HSE06 run on Al3BNP3 (Cm), +2% biaxial strain in the (010) plane, other dimensions held finished: theoretical minimum direct band gap = 0.751 eV, median photon energy hν for optical transitions = 5.694 eV
OFR2 run on Y3AgPd2Si2Ge (Amm2), +1% uniaxial strain along [100] finished: D(E) averaged from about 0.2 eV below to about 0.2 eV above E_F = 0.561 states/eV per atom
MACE-MPA-0 (machine-learned potential) run on La6Co2Pd (P-31m, No. 162), ordering with P-31m symmetry, 33% of pairs unlike finished: E_f = -0.22 eV/atom
HISS run on pentacene (C22H14) (P-1, No. 2), P = 2 GPa finished: theoretical minimum direct band gap = 1.007 eV; vs observed: C22H14 (P-1) at ambient pressure: optical gap 1.78 eV (10 K, reflectance and transmission)
HSE12s run on SO2 (Aea2), at 3 GPa finished: theoretical band gap E_g = 4.10 eV
optPBE-vdW run on NaCrSe2 (P-3m1, No. 164) finished: maximum local spin moment = 2.998 μB, magnetocrystalline anisotropy per atom (positive favours an easy axis over an easy plane) = 0.007 meV/atom, magneto-crystalline anisotropy energy (MAE) per volume (positive values favour an easy axis) = 0.052 MJ/m³, orbital moment of the most magnetic element = 0.003 μB; vs observed: NaCrSe2 (R-3m): ordered moment 2.36 μB (for Cr, powder neutron diffraction)
PBEsol run on CuZn5Ga4 (R-3m) finished: E_f = 0.03 eV/atom
LDA run on Rn (Fm-3m) finished: m_h* (harmonic average over directions) = 0.758 mₑ
BLYP run on Rh4CuAl5 (P4/mmm, No. 123), -1.2% (001) biaxial strain finished: volume = 13.8 A^3/atom
r²SCAN run on NiAg (Pmma, No. 51) finished: volume = 13.9 A^3/atom
HSE06 run on TlRbLa2O4 (P-6m2) finished: theoretical band gap E_g = 3.10 eV
PBEsol+SOC run on MnAl2B2 (P4/mbm) finished: D(E) averaged from about 0.2 eV below to about 0.2 eV above E_F = 0.554 states/eV per atom, maximum local spin moment = 0.770 μB, largest absolute orbital contribution to an atom's magnetic moment = 0.040 μB